crystal & space group & case & functional & remark & result & observed \\
\hline
VS2 & - & sheet & DFT (PBEsol) & - & E_vac − EF 5.46 eV & - \\
monoclinic Sc₄GeO₈ & C2/m, #12 & with the lattice vectors of Ga₄GeO₈ & DFT (LDA) & - & theoretical lowest direct band-gap energy E_dir 3.631 eV & - \\
trigonal Sn₃CaBa₂O₉ & P3̄m1, #164 & with the lattice vectors of Ba₂CaTi₃O₉ & DFT (PBEsol) & - & electron band mass 0.26 m_0 & - \\
hexagonal AcN & P6₃mc, #186 & -0.75% biaxial strain parallel to (0001) & DFT (r2SCAN) & - & out-of-plane strain ε⊥ for the (0001) orientation 1.321 % & - \\
tetragonal NbWSi₄ & I4₁/amd, #141 & - & MACE-MPA-0 (machine-learned potential) & - & shear modulus (VRH average) 164.4 GPa; VRH-averaged elastic modulus E 404.4 GPa; elastic constant C11 491.4 GPa; elastic constant C12 76.04 GPa; elastic constant C13 134.8 GPa; elastic constant C33 591.0 GPa & - \\
cubic TiZrBa₂O₆ & Fm3̄m, #225 & +1% axial strain in the [001] direction & optB88-vdW & doubtful: it includes the strain energy of another functional's geometry & elastic strain energy -1.888 meV/atom & - \\
monoclinic Al₆P₂As₃Sb & Cm, #8 & - & hybrid DFT (HSE06) & - & theoretical lowest direct band-gap energy E_dir 2.068 eV & - \\
hexagonal SnGe & P6₃/mmc, #194 & - & DFT (r2SCAN) & - & volume 24.1 A^3/atom & - \\
SrPbZr2O6 & Pmm2 & +0.8% biaxial strain in the (010) plane & DFT (PBE) & - & elastic strain energy 1.166 meV/atom; mean in-plane stress σ∥ (positive = tensile) 1.687 GPa & - \\
hexagonal BiCuTi & P6₃/mmc, #194 & - & vdW-DF & - & theoretical electronic band gap 0.00 eV & - \\
trigonal ZnHgCdTe₃ & P3m1, #156 & - & DFT (PBE) & - & volume 34.1 A^3/atom & - \\
hexagonal Zr₃C & P6₃22, #182 & - & SevenNet-l3i5 (machine-learned potential) & - & bulk modulus B0 87 GPa & - \\
open-framework Si (Si24) & Cmcm & at 4 GPa & DFT (PBE) & - & electron band mass 0.28 m_0 & Si (phase not stated) at ambient pressure: electron mass = 0.19 m_e (lowest value of the anisotropic mass) \\
tetragonal GaInPI & P4mm, #99 & - & rev-vdW-DF2 & - & lattice parameter a 3.651 Å; lattice parameter c 8.140 Å; density 5.241 g/cm^3; mean NN distance 2.830 Å & - \\
cubic antiperovskite Ca₃NAs & - & - & PBE+D3 & - & volume 21.0 A^3/atom & Ca3NAs (Pnma): volume = 21.59 Å³/atom (diffraction) \\
orthorhombic Zn₂Hg₂CdTe₅ & Imm2, #44 & +2.25% axial strain in the [100] direction & PET-OMAD-S+D3(BJ) (machine-learned potential) & - & volume 30.8 A^3/atom & - \\
cubic CsAu & Pm3̄m, #221 & - & PET-OMAD-S (machine-learned potential) & - & bulk modulus B0 15 GPa & - \\
cubic AlCsO₂ & Fd3̄m, #227 & - & WC & - & electron band mass 0.34 m_0 & - \\
rhombohedral Ir₃Zr₂Li₃B & R3m, #160 & -0.75% axial strain in the [0001] direction & revPBE & - & theoretical electronic band gap 0.00 eV & - \\
monoclinic AlGa₃P₃As & Cm, #8 & +2% biaxial strain parallel to (001) & PBE+D3 & - & volume 21.8 A^3/atom & - \\
orthorhombic Mo₂Ta₃Zr₃Si₄ & Amm2, #38 & - & MACE-MPA-0 (machine-learned potential) & - & minimum optical phonon frequency ω_min at the Γ point (imaginary modes negative) 71.70 1/cm & - \\
monoclinic SiGe₃O₈ & C2, #5 & +3% axial strain in the [100] direction & DFT (PBEsol) & - & electron band mass 0.51 m_0 & - \\
anatase TiO₂ & I4₁/amd, #141 & - & AM05 & - & theoretical electronic band gap 2.16 eV & band gap = 3.2 eV (anatase) \\
HfZrTi2O8 & Pm & - & DFT (PBEsol) & - & electron band mass 1.65 m_0 & - \\
orthorhombic InSc₃N₄ & Cmmm, #65 & -1.2% biaxial strain parallel to (001) & DFT (PBEsol) & - & volume 11.3 A^3/atom & - \\
HfWO5 & Pmn21 & -0.5% biaxial strain in the (010) plane & PET-MAD-S 1.6 (machine-learned potential) & - & volume 14.1 A^3/atom & - \\
trigonal ZrS₂ & P3̄m1, #164 & - & PBE+D3(BJ) & - & volume 21.8 A^3/atom & - \\
tetragonal AlGa₃As₄ & P4̄m2, #115 & - & GFN1-xTB (tight binding) & - & volume 23.4 A^3/atom & - \\
4H-SiC & - & (0001)-plane biaxial strain: +2.4%, cell clamped out of plane & EDIP (force field) & - & minimum optical phonon frequency ω_min at the Γ point (imaginary modes negative) 197.6 1/cm & - \\
MgVPCl & P4/mmm & -1.5% biaxial strain in the (001) plane & DFT (PBE) & - & lattice parameter a 3.669 Å; lattice parameter c 5.135 Å; density 3.403 g/cm^3; mean NN distance 2.567 Å; shortest Cl–X distance (X in the first shell) 2.567 Å; longest Cl bond length in the first coordination shell 2.595 Å & - \\
orthorhombic SnGeSSe & Pmn2₁, #31 & - & DFT (LDA) & - & electron band mass 0.18 m_0 & - \\
hexagonal V₃Na₂S₆Te & P6̄2m, #189 & - & vdW-DF-cx & doubtful: the average over energy may be far from the value at the Fermi level itself, and can even change the other way & mean density of states in a window of roughly ±0.4 eV centred on EF 0.422 states/eV per atom & - \\